Calculated properties

Q: What does r2SCAN+rVV10 give for AlBiS3 (C2/m)?
A: The magnetic moment is 0.00 μB per atom.

Task: estimate the r2SCAN meta-GGA result for quaternary Heusler SnRhCoMn.
Answer: magnetic moment 1.29 μB per atom
In the lab, it shows a saturation moment per atom of 1.208 μB (5 K, SQUID magnetometry).

Q: What does HSE06 hybrid DFT give for PbCs2O3 (Cmcm)?
A: The magnetic moment is 0.00 μB per atom.

Task: estimate the r2SCAN meta-GGA result for SnNiLu (Pnma).
Answer: magnetic moment 0.00 μB per atom

Q: What does r2SCAN+rVV10 give for ScZr3C3 (C2/m)?
A: The magnetic moment is 0.00 μB per atom.

Task: estimate the r2SCAN+rVV10 result for TaAcO4 (C2/c).
Answer: magnetic moment 0.00 μB per atom

Q: What does r2SCAN meta-GGA give for Bi2SrO4 (I4/mmm)?
A: The magnetic moment is 0.00 μB per atom.

Task: estimate the r2SCAN meta-GGA result for Nb4Pb3O13 (R3m).
Answer: magnetic moment 0.00 μB per atom

Task: estimate the r2SCAN meta-GGA result for Pd2Ta2C (P-3m1).
Answer: magnetic moment 0.00 μB per atom

Task: estimate the LAK result for BiLaO3 (C2/m).
Answer: magnetic moment 0.00 μB per atom

Task: estimate the r2SCAN+rVV10 result for Li29MgZnO(CN2)15(NH2) (P1).
Answer: magnetic moment 0.00 μB per atom

Q: What does DFT (PBEsol) give for Sr2Sb2O7 (Fd-3m)?
A: The magnetic moment is 0.00 μB per atom.

Task: estimate the DFT (PBEsol) result for PtW (P4/mmm).
Answer: magnetic moment 0.00 μB per atom

Task: estimate the HSEsol result for ordered CsTaSiTe0.125S4.875 (P1).
Answer: magnetic moment 0.00 μB per atom

Q: What does r2SCAN+rVV10 give for NiCaSi2 (Cmcm)?
A: The magnetic moment is 0.00 μB per atom.

Q: What does HSE06 hybrid DFT give for RhZnKSe3 (R3m)?
A: The magnetic moment is 0.00 μB per atom.

Q: What does r2SCANh give for Ga15In16Ge2P31 (R3m)?
A: The magnetic moment is 0.00 μB per atom.

Task: estimate the r2SCAN meta-GGA result for Ni2Sc3Si3 (Cmcm).
Answer: magnetic moment 0.00 μB per atom

Q: What does r2SCAN+U give for V2Sc4O11 (P-1)?
A: The magnetic moment is 0.00 μB per atom.

Q: What does r2SCAN meta-GGA give for HeLu12N6 (P-6m2) (remark: the magnetic order is undecided)?
A: The magnetic moment is 0.13 μB per atom.

Task: estimate the r2SCAN+rVV10 result for BiLu4Sb3 (Pm-3m).
Answer: magnetic moment 0.00 μB per atom

Task: estimate the r2SCAN meta-GGA result for Sr4CuAs3O12 (I-42d).
Answer: magnetic moment 0.00 μB per atom

Task: estimate the r2SCAN+rVV10 result for TaLi3Se4 (I-43m).
Answer: magnetic moment 0.00 μB per atom

Task: estimate the r2SCAN meta-GGA result for L12 Rh3Zr.
Answer: magnetic moment 0.00 μB per atom

Q: What does r2SCAN meta-GGA give for TaLiCs2S4 (C2)?
A: The magnetic moment is 0.00 μB per atom.

Q: What does r2SCAN meta-GGA give for Zr4Al3C5Bi2 (R3m)?
A: The magnetic moment is 0.00 μB per atom.

Task: estimate the r2SCAN meta-GGA result for SnAs2O6 (P-31m).
Answer: magnetic moment 0.00 μB per atom

Q: What does DFT (PBEsol) give for Mo2Na2O7 (C2/m)?
A: The magnetic moment is 0.00 μB per atom.

Q: What does r2SCAN meta-GGA give for SnIrTa (P-4m2)?
A: The magnetic moment is 0.00 μB per atom.

Q: What does r2SCAN+U give for Ta2IrFeO8 (Imm2)?
A: The magnetic moment is 0.00 μB per atom.

Task: estimate the r2SCAN meta-GGA result for ThPt2In (P63/mmc).
Answer: magnetic moment 0.00 μB per atom

Task: estimate the r2SCAN meta-GGA result for Pd3Ni3Mo2W (Ama2).
Answer: magnetic moment 0.00 μB per atom